Computed values

- HfCl4 (P2/c), +2.25% shear strain between [010] and [001]: DFT-LDA theoretical direct gap Eg,dir 3.614 eV
- trigonal ordered AlP0.5As0.5 (P3m1), (0001) biaxial strain, ε = +2.4%: HSE06@PBE theoretical direct gap Eg,dir 2.217 eV
- tetragonal LiAgGa2S4 (I-42m), ε_biax = +2.4% in the (001) plane, all other strains zero: HSE06@PBE theoretical direct gap Eg,dir 2.349 eV
- orthorhombic Ca2ZrTiO6 (Amm2): DFT (PBEsol) theoretical direct gap Eg,dir 3.235 eV
- copper tungsten sulfide (Cu2WS4), two-dimensional structure, in-plane strain: +2%, biaxial: DFT (r2SCAN) theoretical direct gap Eg,dir 2.138 eV
- rocksalt scandium nitride, +1.2% uniaxial strain parallel to [110]: SCAN theoretical direct gap Eg,dir 1.256 eV; vs experiment: unstrained ScN (rock-salt, Fm-3m): smallest direct gap 2.1 eV
- tetragonal K2PtH4 (I4/mmm): DFT (PBEsol) theoretical direct gap Eg,dir 2.627 eV
- K4ZnBiAs (R3m), +1% biaxial strain in the (10-10) plane: DFT (r2SCAN) theoretical direct gap Eg,dir 0.866 eV
- Al5As2Sb3 (I-4m2), +0.5% biaxial strain in the (001) plane: DFT (PBEsol) theoretical direct gap Eg,dir 0.716 eV
- wurtzite gallium nitride, ε_biax = +3% in the (0001) plane, all other strains zero: HSE06@PBE theoretical direct gap Eg,dir 2.404 eV; vs experiment: unstrained GaN (wurtzite, P63mc): band gap 3.4 eV (optical)
- tetragonal SnZrO3 (P4mm): DFT (PBEsol) theoretical direct gap Eg,dir 2.037 eV
- cubic perovskite cesium magnesium fluoride, +3% uniaxial strain parallel to [111]: GW (G₀W₀@PBE) theoretical direct gap Eg,dir 10.34 eV
- cubic Ba2ZrSnO6 (Fm-3m): RPBE theoretical direct gap Eg,dir 3.228 eV; vs experiment: BaZr0.5Sn0.5O3 (alloy, Pm-3m): band gap 4.2 eV (UV-vis diffuse reflectance at room temperature)
- galena (lead sulfide): GW (G₀W₀@PBEsol) theoretical direct gap Eg,dir 0.752 eV; vs experiment: smallest direct gap 0.41 eV (rocksalt, 300 K, direct)
- monoclinic ordered Hf0.5Zr0.5O2 (Pc): DFT (r2SCAN) theoretical direct gap Eg,dir 4.727 eV
- Sr2CaTi2O7 (I4mm), +2.25% shear strain between [001] and [110]: vdW-DF-C09 (remark: doubtful: the cells may differ in a second way, such as a distortion that only some of them made, so their differences needn't come from the stated change) theoretical direct gap Eg,dir 2.223 eV
- Be2TeS (P-4m2): DFT-LDA theoretical direct gap Eg,dir 1.538 eV
- rock-salt YN (Fm-3m), -1.6% uniaxial strain along [110]: B3LYP theoretical direct gap Eg,dir 1.993 eV; vs experiment: unstrained YN (Fm-3m): smallest direct gap 1.45 eV (powder, optical absorption edge)
- corundum-type gallium oxide, (0001) biaxial strain, ε = +1.6%: DFT (PBEsol) theoretical direct gap Eg,dir 2.595 eV; vs experiment: unstrained Ga2O3 (α (corundum), R-3c): smallest direct gap 5.3 eV
- Ge3Si (P-4m2): r²SCAN+D3(BJ) theoretical direct gap Eg,dir 0.891 eV
- rhombohedral ordered Sn0.25Ge0.75Te (R-3m): DFT (PBEsol) (remark: doubtful: the gap is so narrow that the bands may be crossed or inverted) theoretical direct gap Eg,dir 0.099 eV
- monoclinic yttrium tantalate (YTaO4) (C2/m): HSE06@PBE theoretical direct gap Eg,dir 6.210 eV; vs experiment: YTaO4 (C2/c): band gap 5.0 eV (transmittance)
- hexagonal zinc selenide (ZnSe) (P6_3mc), lattice fixed to that of ZnS: DFT (PBE) theoretical direct gap Eg,dir 1.852 eV; vs experiment: unstrained ZnSe (wurtzite, P63mc): band gap 2.8 eV (300 K, direct)
- trigonal InGa7Se7S (P3m1), -1% uniaxial strain parallel to [11-20]: PBE0@PBE theoretical direct gap Eg,dir 2.201 eV
- trigonal ordered Si0.5Sn0.25Ge0.25 (P31m): PBE0 (remark: doubtful: the step to a band edge, which was taken from another method's bands, may not hold here) theoretical direct gap Eg,dir 1.525 eV
- monoclinic Sb2SeTe2 (C2/m): HSE03 theoretical direct gap Eg,dir 0.199 eV; vs experiment: Sb2SeTe2 (R-3m): band gap 0.34 eV (296 K, optical transmission)
- monoclinic ordered Cd0.25Zn0.75O (Cm): DFT (PBE) theoretical direct gap Eg,dir 0.401 eV; vs experiment: Cd0.25Zn0.75O (alloy, P63mc): band gap 2.46 eV (film, near-band-edge luminescence)
- orthorhombic KYHf2O6 (Amm2): mBJ theoretical direct gap Eg,dir 6.021 eV
- monoclinic TiGeO4 (P2_1/c), lattice fixed to that of SnGeO4: LAK theoretical direct gap Eg,dir 1.893 eV
- monoclinic ordered Ge1.5Si1.5N4 (Pm): hybrid DFT (HSE06) theoretical direct gap Eg,dir 4.959 eV
- triclinic SnSiGeO6 (P1): r²SCAN+rVV10 theoretical direct gap Eg,dir 3.777 eV
- emplectite (CuBiS2), (001) biaxial strain, ε = +3.6%: HSE03 theoretical direct gap Eg,dir 1.085 eV; vs experiment: unstrained CuBiS2 (Pnma): band gap 1.65 eV